MgCdSSe in P3m1, +1.2% uniaxial strain along [11-20] by GGA-PBEsol (remark: without LO-TO splitting) => highest zone-center phonon 330 cm⁻¹
BP in P-6m2, -1% biaxial strain in the (0001) plane by GFN1-xTB (tight binding) (remark: without LO-TO splitting) => highest zone-center phonon 970 cm⁻¹; vs measured: unstrained BP (zinc blende, F-43m): highest zone-centre phonon 794 cm⁻¹ (300 K, Raman scattering)
Ge3P4 in No. 176 by PET-MAD-S 1.6 (machine-learned potential) (remark: without LO-TO splitting) => highest zone-center phonon 415 cm⁻¹
cubic tungstic oxide, uniaxial [001] strain of -4.5% by SevenNet-l3i5 (machine-learned potential) (remark: without LO-TO splitting) => highest zone-center phonon 816 cm⁻¹
In3GaN3As in No. 156, +4.5% shear, axes [0001] and [11-20] by PET-OMAD-S (machine-learned potential) (remark: without LO-TO splitting) => highest zone-center phonon 550 cm⁻¹
AuSiAs in No. 216 by DFT-LDA (remark: without LO-TO splitting) => highest zone-center phonon 182 cm⁻¹
CdPSe3, nanosheet by PET-MAD-S 1.6+D3(BJ) (machine-learned potential) (remark: without LO-TO splitting) => highest zone-center phonon 455 cm⁻¹
Cs2ThF6 in No. 189 by GGA-PBEsol (remark: without LO-TO splitting) => highest zone-center phonon 438 cm⁻¹
MgHgSeTe in No. 156 by r²SCAN (remark: without LO-TO splitting) => highest zone-center phonon 246 cm⁻¹
GaSc2B3Sb6 in P3m1 by PET-MAD-S 1.6 (machine-learned potential) (remark: without LO-TO splitting) => highest zone-center phonon 566 cm⁻¹
YAl5N6 in No. 155 by GGA-PBE (remark: without LO-TO splitting) => highest zone-center phonon 777 cm⁻¹
TiS2, sheet, on the lattice of SnS2 by GGA-PBEsol (remark: without LO-TO splitting) => highest zone-center phonon 307 cm⁻¹
YSc5In2N8 in No. 160 by SevenNet-l3i5+D3(BJ) (machine-learned potential) (remark: without LO-TO splitting) => highest zone-center phonon 671 cm⁻¹
NbW2MoSi8 in No. 10 by PET-MAD-S 1.6 (machine-learned potential) (remark: without LO-TO splitting) => highest zone-center phonon 416 cm⁻¹
ScInN2 in No. 166, (0001)-plane biaxial strain: +1% by GGA-PBE (remark: without LO-TO splitting) => highest zone-center phonon 582 cm⁻¹
Sc3InAlN5 in No. 8 by PET-OMAD-S (machine-learned potential) (remark: without LO-TO splitting) => highest zone-center phonon 645 cm⁻¹
cinnabar-type mercuric selenide, constrained to the HgS lattice by PBE+D3(BJ) (remark: without LO-TO splitting) => highest zone-center phonon 206 cm⁻¹; vs measured: unstrained HgSe (F-43m): highest zone-centre phonon 132 cm⁻¹ (far-infrared reflectivity)
2H-tin(IV) sulfide in No. 164, (0001)-plane biaxial strain: -1.2% by PBE+D3(BJ) (remark: without LO-TO splitting) => highest zone-center phonon 343 cm⁻¹; vs measured: unstrained SnS2 (P-3m1): highest zone-centre phonon 339 cm⁻¹ (single crystal, room-temperature far-infrared reflectivity)
Zn2SeTe in No. 3 by GGA-PBEsol (remark: without LO-TO splitting) => highest zone-center phonon 227 cm⁻¹
TiMoN2 in No. 174 by PET-OMat-S (machine-learned potential) (remark: without LO-TO splitting) => highest zone-center phonon 667 cm⁻¹
A-type lutetium(III) oxide in No. 164, (0001)-plane biaxial strain: +1.5% by GGA-PBEsol (remark: without LO-TO splitting) => highest zone-center phonon 511 cm⁻¹; vs measured: unstrained Lu2O3 (Ia-3): highest zone-centre phonon 612 cm⁻¹ (Raman)
GaSb (gallium(III) antimonide), constrained to the GaBi lattice by GGA-PBE (remark: without LO-TO splitting) => highest zone-center phonon 178 cm⁻¹; vs measured: GaSb (F-43m): highest zone-centre phonon 226 cm⁻¹ (by Raman scattering, on a bulk sample)
cubic calcium difluoride by DFT-LDA (remark: without LO-TO splitting) => highest zone-center phonon 343 cm⁻¹; vs measured: highest zone-centre phonon 323 cm⁻¹ (fluorite, single crystal, 300 K, Raman spectroscopy)
SnSi7 in P-43m, +1.5% uniaxial strain along [110], other dimensions held by r²SCAN (remark: without LO-TO splitting) => highest zone-center phonon 483 cm⁻¹
alpha-cadmium(II) sulfate, (001)-plane biaxial strain: +3% by PET-OMAD-S (machine-learned potential) (remark: without LO-TO splitting) => highest zone-center phonon 1088 cm⁻¹
K2TaNbO6 in No. 123, uniaxial [100] strain of +1.5% by DFT-LDA (remark: without LO-TO splitting) => highest zone-center phonon 855 cm⁻¹
antifluorite dipotassium selenide by r²SCAN+D3(BJ) (remark: without LO-TO splitting) => highest zone-center phonon 132 cm⁻¹
SiGe in No. 187, (10-10)-plane biaxial strain: +2.4% by CHGNet 0.3.0 (machine-learned potential) (remark: without LO-TO splitting) => highest zone-center phonon 351 cm⁻¹; vs measured: Si0.5Ge0.5 (diamond-type random alloy, Fd-3m): highest zone-centre phonon 490 cm⁻¹ (film, 300 K, Raman scattering)
Nb2WCN2 in P3m1 by MACE-MPA-0 (machine-learned potential) (remark: without LO-TO splitting) => highest zone-center phonon 504 cm⁻¹
hexagonal-diamond germanium in No. 194, (0001)-plane biaxial strain: +1.2% by Tersoff (force field) (remark: without LO-TO splitting) => highest zone-center phonon 326 cm⁻¹; vs measured: unstrained Ge (4-layer polytype, P63/mmc): highest zone-centre phonon 299 cm⁻¹ (powder, Raman)
Lu3AlO6 in No. 6 by SevenNet-l3i5 (machine-learned potential) (remark: without LO-TO splitting) => highest zone-center phonon 698 cm⁻¹
rock-salt niobium(IV) carbide by WC (remark: without LO-TO splitting) => highest zone-center phonon 536 cm⁻¹; vs measured: zone-centre TO phonon 17 THz (zone-centre optical mode, TO and LO not distinguished)